Computed values

| compound | space group | system | functional | remark | result | lab value |
|---|---|---|---|---|---|---|
| MnFeNi₂ | #47 | -1.5% (010) biaxial strain | MEAM (force field) | - | energy relative to the unstrained cell 3.509 meV/atom; mean in-plane stress, positive in tension -3.264 GPa | - |
| AgF₂ | - | 2D form | PBEsol | - | work function 6.93 eV | - |
| cubic perovskite SrCoO₃ | - | - | PBEsol | - | volume 10.8 Å³/atom | volume 11.23 Å³/atom (diffraction) |
| NaBiS2 | C2/m | - | PBEsol | - | computed band gap 1.39 eV | NaBiS2 (alloy, Fm-3m): band gap 1.4 eV (nanostructure, optical absorption) |
| Sc₂GaAl₃N₆ | #8 | +1% (100) biaxial strain | PET-OMAD-S+D3(BJ) (machine-learned potential) | - | energy relative to the unstrained cell 3.046 meV/atom; mean in-plane stress, positive in tension 5.172 GPa | - |
| Ag₂SiF₆ | #225 | - | PBEsol | - | bulk modulus 45 GPa | - |
| ScC₂ | #191 | - | PBEsol | - | density of states within about 0.2 eV of the Fermi level 0.338 states/eV per atom; mean Fermi velocity 6.507 10⁵ m/s; Drude plasma energy (mean over directions) 7.231 eV; Drude plasma energy (in the basal plane) 6.879 eV; Drude plasma energy (along c) 7.888 eV; resistivity times mean free path, ρλ (mean over directions) 7.005 10⁻¹⁶ Ω m² | - |
| Ge-II | - | - | PBEsol | - | density 6.575 g/cm³; mean distance to the nearest neighbour 2.646 Å; lattice constant a 5.102 Å; lattice constant c 2.819 Å; mean distance from the Ge site to its 6 nearest neighbours 2.704 Å | Ge (cubic, Fd-3m): density 5.323 g/cm³ (298 K) |
| SrTiO3 | P4mm | - | PBEsol | - | volume 11.9 Å³/atom | SrTiO3 (Pm-3m): volume 11.91 Å³/atom (diffraction) |
| Sc₂Cd₃SnO₈ | #8 | - | SevenNet-0+D3(BJ) (machine-learned potential) | - | lowest optical phonon at the zone centre (negative if imaginary) 35.78 cm⁻¹ | - |
| WP | #187 | - | PET-OMAD-S (machine-learned potential) | - | lowest optical phonon at the zone centre (negative if imaginary) 396.0 cm⁻¹ | - |
| wurtzite AlSb | P63mc | -1.5% biaxial strain in the (0001) plane | PET-OMAD-S (machine-learned potential) | - | volume 28.5 Å³/atom | unstrained AlSb (F-43m): volume 28.86 Å³/atom (diffraction) |
| Co2HfSi2 | I4/mmm | -0.8% biaxial strain in the (001) plane | PBE | - | volume 13.2 Å³/atom | - |
| AgF | #221 | -2% (001) biaxial strain | PET-OMat-S (machine-learned potential) | - | lowest optical phonon at the zone centre (negative if imaginary) 131.2 cm⁻¹ | - |
| CoAgCu₂ | #123 | - | LDA | - | density of states within about 0.2 eV of the Fermi level 0.879 states/eV per atom; spin polarisation near the Fermi level -68.79 %; largest spin moment on one atom 1.396 μB | - |
| ZrMo₂O₈ | #164 | +0.75% (0001) biaxial strain | PBE+D3(BJ) | - | static permittivity 12.9 | - |
| GeSi4C5 | I-4m2 | - | PBEsol | - | density 3.826 g/cm³; mean distance to the nearest neighbour 1.897 Å; lattice constant a 3.111 Å; lattice constant c 21.98 Å; mean distance from the Ge site to its 4 nearest neighbours 1.955 Å | - |
| ordered Hg₀.₂Zn₀.₈Se₀.₈Te₀.₂ | #44 | ε_biax = +2.4% in the (001) plane, all other strains zero | r2SCAN | - | mean electron mass 0.08 m_e | - |
| Ge₃Sb₄ | #227 | - | PBEsol | doubtful: it includes the strain energy of another functional's geometry | energy of formation 0.31 eV/atom | - |
| ordered Cd₀.₅Zn₁.₅OTe | #115 | - | MACE-MPA-0 (machine-learned potential) | - | bulk modulus 68 GPa | - |
| Hf3Zr | Pmm2 | - | PBE | - | density of states within about 0.2 eV of the Fermi level 0.816 states/eV per atom; mean Fermi velocity 3.312 10⁵ m/s | - |
| BO2N | - | sheet, +0.5% uniaxial strain in its plane, at right angles to a shortest lattice vector | LDA | doubtful | ionization energy 7.76 eV | - |
| ordered AlSe₀.₇₅S₀.₂₅ | #8 | - | LDA | - | hole mass (harmonic mean over directions) 0.429 m_e | - |
| vacancy-ordered double perovskite Rb₂SnCl₆ | - | - | PBE | - | mean electronic relative permittivity 2.728; long-wavelength refractive index (mean over directions) 1.651; birefringence (extraordinary less ordinary index) 0.000 | refractive index 1.665 (powder, at 589 nm, grain immersion in white light) |